First-principles data

Crystal; Symmetry; Case; Method; Remark; Result; observed
SrPd2As2 (strontium palladium arsenide); I4/mmm, no. 139; +3% (001) biaxial strain, out-of-plane dimension fixed; r2SCAN; -; "strain energy 19.63 meV/atom; avg. in-plane stress (+ = tension) 5.022 GPa"; -
LiO4Br; -; 2D sheet; LAK; -; ionization energy 8.79 eV; -
InGaAlP3; Cm; -; PET-OMat-S+D3(BJ) (machine-learned potential); -; "GH 40.63 GPa; isotropic Young's modulus in the Voigt–Reuss–Hill (VRH) scheme 103.7 GPa"; -
InGaAlSb3; P1; Imm2 order; PBEsol; -; mean atomic volume 30.7 A^3/atom; -
cubic lithium antimonide; -; -2.4% equibiaxial strain in (111); PBE; -; average electron effective mass 0.37 mₑ; -
ZB indium(III) arsenide; -; -1.5% [111] uniaxial strain; PBEsol; -; mean atomic volume 28.0 A^3/atom; unstrained InAs (F-43m): volume = 27.79 Å³/atom (diffraction)
Zr2InS3 (zirconium indium sulfide); P-3m1, no. 164; at 1.5 gigapascals; revPBE; -; D(E) averaged from about 0.2 eV below to about 0.2 eV above EF 0.461 states/eV per atom; -
FeCoPtNi; Pmmm; -1.5% uniaxial strain along [010]; PBEsol; -; net magnetization 1.39 μ_B/atom; unstrained Fe0.25Co0.25Ni0.25Pt0.25 (alloy, Fm-3m): saturation moment per atom = 1.464 μB (magnetization isotherm at 50 K)
In4TeSeS2; -; 2D sheet; r2SCAN; doubtful; ionization energy 6.15 eV; -
TiPtSe4; P-3m1; +1% biaxial strain in the (0001) plane; LDA; -; D(E) averaged from about 0.2 eV below to about 0.2 eV above EF 0.309 states/eV per atom; -
Fe2SeTe; Pmmn, no. 59; -; r2SCAN; -; calculated VBM–CBM gap 0.00 eV; -
ZrSi5N8; I-4, no. 82; -; r2SCAN; doubtful: it includes the strain energy of another functional's geometry; formation energy from the elements -1.18 eV per atom; -
Ba2TiSnO6 (barium titanium tin oxide); P4/mmm, no. 123; -; SCAN; -; calculated minimum direct band gap 2.454 eV; -
KLiTa2O6 (potassium lithium tantalum oxide); R3, no. 146; uniaxial strain ∥ [0001]: +3%, transverse dimensions constant; SevenNet-l3i5 (machine-learned potential); doubtful; "strain energy 7.336 meV/atom; σ_uniaxial (tensile > 0) 6.105 GPa"; -
Li2TaNbO6 (lithium tantalum niobium oxide); R3, no. 146; -2.25% [0001] uniaxial strain; PBEsol; -; mean lateral strain ε_lat 0.658 %; -
PbSi7 (lead silicide); I-42m, no. 121; -; PET-MAD-S 1.6 (machine-learned potential); -; B0 76 GPa; -
10H-ZnS; P63mc; -0.8% biaxial strain in the (10-10) plane; HSE06@PBE; -; calculated VBM–CBM gap 3.44 eV; unstrained ZnS (phase not stated): band gap = 3.7 eV (298 K)
TaSi4C5; R3m; -; PET-OMAD-S (machine-learned potential); -; softest optical mode frequency at q = 0 (negative if unstable) 65.44 cm⁻¹; -
ScInGaN3; Cm; -0.8% biaxial strain in the (100) plane; PET-OMAD-S (machine-learned potential); -; mean atomic volume 13.5 A^3/atom; -
Cu2InGaS4 (copper indium gallium sulfide); I-4, no. 82; -; PBEsol; -; mean atomic volume 19.7 A^3/atom; -
Ga2Al2GeO8; C2/m, no. 12; at 3 gigapascals; PW91; -; calculated minimum direct band gap 3.279 eV; -
NbSTe; R3m, no. 160; -; r2SCAN+D3(BJ); -; formation energy from the elements -0.88 eV per atom; -
Si3Ge2Sn; P3m1, no. 156; +1% (0001) biaxial strain, out-of-plane dimension fixed; PBEsol; doubtful: the gap is so narrow that the bands may be crossed or inverted; calculated minimum direct band gap 0.084 eV; -
Nb2PtS2Se4; P3m1, no. 156; -; r2SCAN+rVV10; -; D(E) averaged from about 0.2 eV below to about 0.2 eV above EF 0.473 states/eV per atom; -